HSE06 hybrid DFT run on NaAuH2 (space group R-3m) finished: theoretical band gap = 2.84 eV
PBEsol+DMFT run on Li3MoO3F3 (space group R3), (0001) in-plane biaxial strain of +2% finished: theoretical band gap = 4.69 eV
HSE06 hybrid DFT run on SnGe3Se4 (space group P3m1) finished: theoretical band gap = 0.42 eV
MS-B86bl run on RaSrSTe (space group R3m), +3% [0001] uniaxial strain finished: theoretical band gap = 2.08 eV
DFT (PBEsol) run on Ge6S5Se (space group C2/m) finished: theoretical band gap = 0.00 eV
r2SCAN+rVV10 run on KGeP (space group R3m) finished: theoretical band gap = 1.02 eV
HSE06 hybrid DFT run on Li5CuO4 (space group C2/m), (100) in-plane biaxial strain of -0.5% finished: theoretical band gap = 2.76 eV
rVV10 run on CuF3 (space group C2/m) finished: theoretical band gap = 0.72 eV
r2SCAN meta-GGA run on Ca2SnO4 (space group Pbam) finished: theoretical band gap = 3.52 eV [measured: band gap = 5.05 eV]
HSE06 hybrid DFT run on CuHg2AlS4 (space group I-4) finished: theoretical band gap = 1.34 eV
DFT-LDA run on InAlS2 (space group C2) finished: theoretical band gap = 0.93 eV
TASK run on Li2TaNbO6 (space group Amm2) finished: theoretical band gap = 4.56 eV
HSE03+SOC run on LaPdP (space group P-6m2) finished: theoretical band gap = 0.00 eV
HSE06 hybrid DFT run on Y2Pt2Zn (space group Immm) finished: theoretical band gap = 0.00 eV
HSE06+D3(BJ) run on HfSn2Se6 (space group R-3), +2.4% uniaxial strain along [11-20] finished: theoretical band gap = 0.52 eV
HSE06 hybrid DFT run on LiClF6 (space group R-3) (remark: doubtful: it relaxed to a cell whose proportions differ from the given one's by over 8%) finished: theoretical band gap = 4.46 eV
HSE03 run on L12 Fe3Ga, (001)-plane biaxial strain: +2%, cell clamped out of plane finished: theoretical band gap = 0.00 eV
DFT-LDA run on FeGaAl (space group I4mm) finished: theoretical band gap = 0.00 eV
rVV10 run on TiPtS2Se2 (space group P3m1), -1% [1-100] uniaxial strain finished: theoretical band gap = 0.00 eV
r2SCAN-L run on TiHfCu2Ge4 (space group P4mm), lattice fixed to that of TiTaCu2Ge4 finished: theoretical band gap = 0.00 eV
DFT (PBEsol) run on ZnSnSb2 (space group I-42d), -3% uniaxial deformation along [110], cell otherwise fixed finished: theoretical band gap = 0.00 eV [measured: unstrained ZnSnSb2 (I-42d): band gap = 0.4 eV]
HSE06 hybrid DFT run on Sc4HfTiIr6 (space group C2/m) finished: theoretical band gap = 0.00 eV
DD-r2SCANH run on 2H-ScCuO2 (space group P63/mmc) finished: theoretical band gap = 4.10 eV [measured: ScCuO2 (phase not stated): optical gap = 3.3 eV]
HSE06 hybrid DFT run on SrHgSn (space group P63mc), +1% [0001] uniaxial strain finished: theoretical band gap = 0.00 eV
BEEF-vdW run on A-type Y2O3 (space group P-3m1), +2.25% uniaxial strain along [1-100] finished: theoretical band gap = 4.22 eV [measured: unstrained Y2O3 (cubic bixbyite, Ia-3): optical gap = 5.71 eV (powder, diffuse reflectance)]
HSE06 hybrid DFT run on Au2AgSn (space group Pm) finished: theoretical band gap = 0.00 eV
r2SCAN meta-GGA run on Sr2Ag8ZnHg (space group P-6m2) finished: theoretical band gap = 0.00 eV
HSE06 hybrid DFT run on CdBe2S2Se (space group Imm2), +1.6% uniaxial strain along [100] finished: theoretical band gap = 2.82 eV
r2SCAN+rVV10 run on Sn3Si11 (space group R3m) finished: theoretical band gap = 0.22 eV
HSE06+D3(BJ) run on Sc4Se3SCl4 (space group Fmm2) finished: theoretical band gap = 2.31 eV
HSE06 hybrid DFT run on WC-type MoP, strained +2.4% in shear between [11-20] and [0001] finished: theoretical band gap = 0.00 eV [measured: unstrained MoP (P-6m2): band gap = 0 eV (a metal, no gap)]
PBEsol+SOC run on ScPt2In (space group P4/mmm) finished: theoretical band gap = 0.00 eV